Computed values

Ag2ZnSi2 (C2/m) was studied in LDA, where its cell volume per atom equals 17.0 A^3/atom.
CrAg3 (Pm-3m) was studied in PET-OMat-S (machine-learned potential), where its lowest optical phonon frequency at Γ (imaginary shown as negative) equals 102.0 cm⁻¹.
Li2HgGeS2Se2 (Fmm2) was studied in GW (G₀W₀@r²SCAN), where its calculated band gap equals 2.47 eV.
Within HSE06, Ti2CuAl3 (P63/mmc) is found to have a calculated band gap of 0.00 eV.
Y2TiFe3Ge4 (C222) (on the lattice of Y2MnFe3Ge4) was studied in vdW-DF2, where its electronic DOS in a window of about ±0.2 eV centered on the Fermi energy equals 0.761 states/eV per atom, its near-EF spin polarization equals -28.82 % and its highest spin moment of any atom equals 1.483 Bohr magnetons.
Ga5Al3TeSe7 (P3m1) was studied in PET-OMat-S+D3(BJ) (machine-learned potential), where its lowest optical phonon frequency at Γ (imaginary shown as negative) equals 10.98 cm⁻¹.
Within PBEsol, IrNi5 (C2/m) (-1.6% uniaxial strain parallel to [001]) is found to have a magnetic moment per atom of 0.48 μB per atom.
Within PBEsol, Ni3Al (I4/mmm) is found to have a cell volume per atom of 10.9 A^3/atom.
Ba3Fe2PbO9 (P-3m1) was studied in BLYP (remark: not the ground state; doubtful: it includes the strain energy of another functional's geometry), where its formation enthalpy equals -1.92 eV/atom.
Mg7S5SeTe (R3m) was studied in PBEsol, where its cell volume per atom equals 18.9 A^3/atom.
YAB (YAl3B4O12) (R32) (at 12 GPa) was studied in HSE06, where its calculated smallest direct gap equals 7.597 eV. Experimentally, YAl3B4O12 (R32) at ambient pressure has an optical gap of 7.5 eV (ultraviolet transmission cutoff).
TiTa5Ge3 (R3) (-0.8% (0001) biaxial strain) was studied in HISS, where its electronic DOS in a window of about ±0.2 eV centered on the Fermi energy equals 0.298 states/eV per atom, its E(ε) − E(0) equals 1.138 meV per atom and its direction-averaged in-plane stress σip (positive for tension) equals -1.375 GPa.
Ti4CN3 (Cmmm) (-0.8% uniaxial strain along [010]) was studied in r2SCAN, where its electronic DOS in a window of about ±0.2 eV centered on the Fermi energy equals 0.360 states/eV per atom, its E(ε) − E(0) equals 1.124 meV per atom and its uniaxial tensile stress (negative in compression) equals -4.307 GPa.
Ge5Si7C4 (Pm) (20 GPa) was studied in PBEsol, where its electronic DOS in a window of about ±0.4 eV centered on the Fermi energy equals 0.173 states/eV per atom.
Ni2In3 (P-3m1) (+1.2% uniaxial strain parallel to [0001]) was studied in HSE06, where its electronic DOS in a window of about ±0.2 eV centered on the Fermi energy equals 0.258 states/eV per atom.
Ag3Zn (Pm-3m) was studied in PBEsol, where its electronic DOS in a window of about ±0.2 eV centered on the Fermi energy equals 0.266 states/eV per atom and its average band velocity magnitude at EF equals 11.79 10⁵ m/s.